| crystal | symmetry | system | method | remark | result | experiment |
|---|---|---|---|---|---|---|
| PtZnZr₆ | Pm3̄ | - | GGA-PBE | doubtful: it includes the strain energy of another functional's geometry | ΔHf -0.33 eV per atom | - |
| AgAlCuPt | Pmmm | +3.6% [001] uniaxial strain, lateral dimensions fixed | GGA-PBEsol | - | N(E) within ~0.2 eV of EF 0.379 states/eV per atom | - |
| CaCd2P2 | P-3m1 | -1% biaxial strain in the (0001) plane | HSE06@PBE | - | calculated lowest direct bandgap 1.709 eV | unstrained CaCd2P2 (P-3m1): band gap = 1.58 eV (powder, photoluminescence) |
| AlGa₂InO₆ | Cm | - | PBEsol+D3(BJ) | - | direction-averaged hole mass mh (harmonic mean) 2.815 m_0 | - |
| MgO₂Zn | Fd3̄m | - | LDA (VWN) | - | calculated VBM–CBM gap 2.73 eV | Mg0.5Zn0.5O (alloy): band gap = 4.5 eV (film, metastable solid solution) |
| brizziite (sodium metaantimonate) | - | under biaxial strain of -1% in the (0001) plane | GGA-PBEsol | - | volume per atom 13.0 Å3/atom | unstrained NaSbO3 (R-3): volume = 12.92 Å³/atom (diffraction) |
| HfNb₃O₈ | Imm2 | - | r2SCAN+rVV10 | - | calculated VBM–CBM gap 0.00 eV | - |
| calcite-type chromium orthoborate | - | - | DFT-LDA | - | largest on-site spin moment 2.801 μ_B | - |